{"formula": "AlB2N3", "sg": "P3m1", "xc": "PBEsol on HSE06 bands + spin-orbit coupling", "directionally averaged electron mobility at 300 K [cm² V⁻¹ s⁻¹]": 349.2, "μ_e,ab (300 K) [cm² V⁻¹ s⁻¹]": 293.9, "electron mobility μ_e in the c direction at 300 K [cm² V⁻¹ s⁻¹]": 459.8, "electron mobility along the stress direction at 300 K [cm² V⁻¹ s⁻¹]": 293.9, "electron mobility μ_e at 300 K averaged over directions normal to the stress axis [cm² V⁻¹ s⁻¹]": 376.9, "p-type carrier mobility at 300 K (orientational average) [cm² V⁻¹ s⁻¹]": 40.72}
{"formula": "A15 Nb3In", "case": "at a pressure of 12 GPa", "xc": "optB88-vdW", "V/N [Å3/atom]": 17.7, "experimental value": "Nb3In (Pm-3n) at ambient pressure: volume 18.64 Å³/atom (diffraction)"}
{"formula": "HfFe5", "sg": "F-43m", "case": "+3.6% uniaxial strain along [110]", "xc": "LDA", "net spin moment [μB per atom]": 1.72}
{"formula": "B2 CoFe", "sg": "Pm-3m", "case": "+1.2% biaxial strain in the (110) plane", "xc": "r2SCAN", "near-Fermi-level density of states (DOS, window half-width ≈ 0.2 eV) [states/eV per atom]": 0.323, "⟨v_F⟩ [10⁵ m/s]": 6.864, "spin polarisation in the vicinity of the Fermi level [%]": -19.60, "largest local magnetic moment (spin contribution) [μB]": 3.117, "energy relative to the unstrained structure [meV per atom]": 4.066, "half-trace of the in-plane stress tensor (compression negative) [GPa]": 4.761, "experimental value": "unstrained CoFe (Pm-3m): ordered moment 2.9 μB (for Fe, ordered alloy, neutron diffraction and magnetometer)"}
{"formula": "Sc2HfSe4", "sg": "Cmmm, #65", "xc": "SevenNet-0 (machine-learned potential)", "enthalpy of formation [eV atom⁻¹]": -1.58}
{"formula": "MgSn4Se5", "sg": "R-3m, #166", "xc": "r2SCAN", "a-axis lattice constant [angstrom]": 4.185, "c [angstrom]": 51.58, "volumetric mass density [g/cm³]": 5.691, "mean nearest-neighbour distance [angstrom]": 2.941, "minimum first-shell distance around Sn [angstrom]": 2.989, "longest Sn–neighbour distance in the first coordination sphere [angstrom]": 3.034}
{"formula": "La2Y2Sn2O", "sg": "I4/mmm, #139", "xc": "PBEsol", "near-Fermi-level density of states (DOS, window half-width ≈ 0.2 eV) [states/eV per atom]": 1.048, "Voigt–Reuss–Hill shear modulus [GPa]": 37.07, "Young's modulus E in the Hill approximation [GPa]": 95.29, "C11 [GPa]": 135.3, "C12 [GPa]": 57.65, "C13 [GPa]": 41.14}
{"formula": "Cd3Hg2S5", "sg": "R3m", "case": "-1% uniaxial strain along [0001]", "xc": "CAM-B3LYP", "calculated E_g (direct) [eV]": 3.604, "energy relative to the unstrained structure [meV per atom]": 0.628, "σ_uniaxial (tensile > 0) [GPa]": -0.780}